Compound; Symmetry; Case; Functional; Remark; Result; experiment
β-gallium(II) sulfide; P63/mmc, #194; nanosheet, 3L; PBE+D3(BJ); -; ionization energy 5.85 eV; GaS (P63/mmc): ionisation energy 6.5 eV (ultraviolet photoemission in ultrahigh vacuum)
D022 TiAl3; I4/mmm; -; r2SCAN+rVV10; -; DOS near EF (about ±0.4 eV) 0.412 states/eV per atom; -
Ba2TiSnO6; P4mm, #99; -; DFT-PBE; -; "D_calc 6.330 g cm⁻³; mean NN distance 2.158 Å; mean Ti–neighbor distance (3 nearest neighbors) 1.935 Å; mean Sn–neighbor distance (3 nearest neighbors) 2.100 Å"; -
InBNSb; P3m1; (11-20) surface, 7.2 Å film; DFT-PBEsol; -; ionization energy 4.38 eV; -
FePtGa2; P4/mmm, #123; (110) surface, 4.2 Å thin film; DFT-PBEsol; doubtful; DOS near EF (about ±0.2 eV) 1.524 states/eV per atom; -
Hf2TiZrO8; P-42m; -; DFT-PBE; -; formation energy -3.31 eV/atom; -
Sc2O3 (scandium(III) oxide); R-3c, #167; -; DFT-r2SCAN; -; atomic volume 11.8 Å3/atom; Sc2O3 (Ia-3): volume 11.96 Å³/atom (diffraction)
GaP (gallium(III) phosphide); -; (110) surface, 7.8 Å thin film; CHGNet 0.3.0 (machine-learned potential); -; E_surf 0.40 J/m2; surface energy 1.9 J/m² (zinc-blende, (110) face)
langasite-type Ba3Zn3P2TeO14; -; -; PBEsol+D3(BJ); doubtful: it includes the strain energy of another functional's geometry; formation energy -2.28 eV/atom; -
SnGeSb4Te8; Cm; -; PET-MAD-S 1.6+D3(BJ) (machine-learned potential); -; formation energy -0.15 eV/atom; -
SnSSe; P3m1, #156; neutral interstitial fluorine (F_i), 24-atom supercell; revPBE+D3(BJ); -; "calculated widest DOS gap near the Fermi level EF 0.403 eV; calculated energy gap between occupied and unoccupied states 0.000 eV"; SnSSe (alloy, P-3m1): band gap 1.59 eV (nanostructure, diffuse reflectance)
CuFeSe2; P3m1; (11-20) surface, 3.9 Å film; DFT-PBE; doubtful; DOS near EF (about ±0.2 eV) 0.817 states/eV per atom; -
PdAuSn8; C222, #21; (010) surface, 5.8 Å thin film; DFT-PBE; doubtful: it includes the strain energy of another functional's geometry; E_surf 0.32 J/m2; -
ilmenite-type zinc metastannate; R-3, #148; (0001) surface, 9.5 Å thin film; DFT-PBE; -; "mean NN distance 1.999 Å; film thickness measured between the outermost atomic centers 7.431 Å; minimum interatomic distance 1.912 Å"; -
Pb2Sn4Se3Te3; P2/m, #10; bismuth-on-tin substitution (Bi_Sn) (site 2 of 2), sublattice concentration 1/8; optB88-vdW; doubtful: it includes the strain energy of another functional's geometry; substitution energy E_sub 0.72 eV; -
MgZnF4; Cmmm, #65; aluminum-on-zinc substitution (Al_Zn), -2% biaxial strain in the (001) plane ({001} in the parent tetragonal cell), 1/4 doping; DFT-PBE; -; "lattice parameter a 6.568 Å; cell length b 6.591 Å; c lattice constant 3.223 Å; ⟨dNN⟩ (dopant site, 6-fold coordination) 1.858 Å; lattice volume change on a per-atom basis 1.084 %"; -